Computed values

Task: estimate the r2SCAN result for NaLaTiO4 (P4/nmm).
Answer: magnetization M 0.00 Bohr magnetons per atom

Task: estimate the r2SCAN result for Y$_5$Pd$_2$Tl intermetallic (I4/mcm, tetragonal).
Answer: magnetization M 0.09 Bohr magnetons per atom

Q: What does r2SCAN give for BaPdHg intermetallic (P6$_3$/mmc, hexagonal)?
A: The magnetization M is 0.00 Bohr magnetons per atom.

Q: What does r2SCAN give for magnesium rhodium phosphide (MgRh$_6$P$_4$) (P$\bar{6}$m2, hexagonal)?
A: The magnetization M is 0.00 Bohr magnetons per atom.

Q: What does r2SCAN give for beta-GaO(OH)?
A: The magnetization M is 0.00 Bohr magnetons per atom.

Q: What does PBE give for Lu$_2$O$_2$(SO$_4$) (I$\bar{4}$2m, tetragonal)?
A: The magnetization M is 0.00 Bohr magnetons per atom.

Task: estimate the PBE result for strontium silicide (SrSi$_2$) (P$\bar{3}$m1, trigonal).
Answer: magnetization M 0.00 Bohr magnetons per atom

Task: estimate the r2SCAN result for calcium ruthenium hydride (Ca$_2$RuH$_6$) (Fm$\bar{3}$m, cubic).
Answer: magnetization M 0.00 Bohr magnetons per atom

Q: What does r2SCAN give for calcium lead sulfide (Ca$_3$PbS$_4$) (Pmmm, orthorhombic)?
A: The magnetization M is 0.00 Bohr magnetons per atom.

Q: What does PBE give for ThAu$_2$In intermetallic (Fm$\bar{3}$m, cubic)?
A: The magnetization M is 0.00 Bohr magnetons per atom.

Q: What does r²SCAN+rVV10 give for Na2B3N3Se (P321)?
A: The magnetization M is 0.00 Bohr magnetons per atom.

Q: What does PBE give for potassium molybdenum selenide (KMo$_3$Se$_3$) (P6$_3$/m, hexagonal)?
A: The magnetization M is 0.00 Bohr magnetons per atom.

When Ni2MnSn (Fm-3m) is measured, the saturation moment per atom is 1.012 μB (saturation magnetisation).
Q: What does r2SCAN give for Heusler Ni2MnSn (Fm-3m)?
A: The magnetization M is 1.11 Bohr magnetons per atom.

Q: What does r²SCAN+rVV10 give for barium scandium silicide (BaScSi) (P4/nmm, tetragonal)?
A: The magnetization M is 0.26 Bohr magnetons per atom.

Q: What does r2SCAN give for LuRhPd$_2$ intermetallic (P4/mmm, tetragonal)?
A: The magnetization M is 0.00 Bohr magnetons per atom.

Q: What does r2SCAN give for Ru2Os2Ir3 (P-3m1)?
A: The magnetization M is 0.00 Bohr magnetons per atom.